DFT results

Compound & Symmetry & Case & Functional & Remark & Result & experiment \\
\hline
Cs$_{2}$O(11-20) & R-3m & d$_{slab}$ = 8.5 Å & PBE+D3(BJ) & - & calculated band gap 0.62 eV & Cs2O (R-3m): band gap = 2.0 eV (n-type) \\
MoSTe & R3m & nanosheet, 4 ML & DFT (LDA) & doubtful & work function 6.03 eV & - \\
LiSbS2 & C2/c & (001) surface, 10.9 Å film & HSE03 & doubtful: the k-points may have missed a band edge, or a crossing of bands & ionization potential 4.48 eV & - \\
inverse perovskite Ca$_{3}$OPb & - & - & revPBE+D3(BJ) & - & volume 22.4 Å³ per atom & volume = 22.77 Å³/atom (diffraction) \\
MoTe$_{4}$W & - & nanosheet, at an in-plane biaxial strain of +0.8% & DFT-PBE & - & calculated widest gap near the Fermi level 1.020 eV; calculated gap between filled and empty levels 1.020 eV & - \\
Bi$_{3}$GeSbSe$_{8}$Sn & - & nanosheet & DFT-r2SCAN & doubtful: it includes the strain energy of another functional's geometry & formation energy -0.32 eV per atom & - \\
AlCaLaO$_{4}$(100) & I4mm & d$_{slab}$ = 5.6 Å & DFT-PBEsol & - & electron affinity 1.86 eV & - \\
CrLiNaO$_{4}$ & Cmcm & - & PBE0 & - & calculated band gap 4.83 eV & - \\
In2GaAlSb4 & Cm, No. 8 & - & DFT-r2SCAN & - & calculated band gap 0.38 eV & - \\
CHf$_{4}$N$_{3}$ & I4/mmm & - & PBEsol+SOC & - & density of states within about 0.4 eV of the Fermi level 0.250 states/eV per atom & - \\
Sn2GeSiO8 & Imm2 & - & DFT-r2SCAN & - & volume 10.3 Å³ per atom & - \\
matlockite-type BiBrO & - & neutral oxygen self-interstitial (O$_{\mathrm{i}}$), 24-atom supercell, referenced to the pure elements & rev-vdW-DF2 & - & formation energy 0.58 eV & - \\
chalcopyrite AsGa$_{2}$P & - & - & r2SCAN+D3(BJ)-ATM & - & volume 21.2 Å³ per atom & - \\
In9AlGa2As12 & Cm & - & MACE-MPA-0 (machine-learned potential) & - & bulk modulus 54 GPa & - \\
AsIn$_{5}$P$_{2}$Sb$_{2}$ & R3m & - & DFT-PBEsol & - & volume 29.5 Å³ per atom & - \\
MnP-type CrP & Pnma & (010) surface, 4.5 Å film & DFT-PBEsol & doubtful & surface energy 2.42 J/m² & - \\
Br$_{2}$LaZr & R3m & nanosheet, number of layers: 1 & PBE+D3(BJ) & doubtful & work function 4.17 eV & - \\
rock salt PbSe(001) & - & d$_{slab}$ = 12.5 Å & PET-OMAD-S (machine-learned potential) & - & surface energy 0.20 J/m² & - \\
C$_{2}$SiTa & P6$_{3}$mc & silicon-site bismuth (BiSi), site fraction 1/8 & RPBE & doubtful: it includes the strain energy of another functional's geometry & substitution energy 3.65 eV & - \\
InN$_{5}$Sc$_{3}$Y & Cm & neutral scandium vacancy defect (VSc) (site 3 of 3), 30-atom supercell & DFT-PBEsol & - & calculated widest gap near the Fermi level 1.034 eV; calculated gap between filled and empty levels 0.000 eV & - \\
GeS$_{2}$Sn & - & nanosheet & DFT-HSE06 & - & calculated band gap 2.32 eV & - \\
SrRuO3 & I4/mcm & - & MACE-MPA-0 (machine-learned potential) & - & volume 12.5 Å³ per atom & SrRuO3 (Pnma): volume = 12.08 Å³/atom (diffraction) \\
HfN$_{5}$NbTi$_{2}$Zr & Imm2 & - & MACE-MPA-0 (machine-learned potential) & - & formation energy -1.60 eV per atom & - \\
YTaO4 & P21 & - & DFT-PBEsol & - & shortest distance between two atoms 1.963 Å & - \\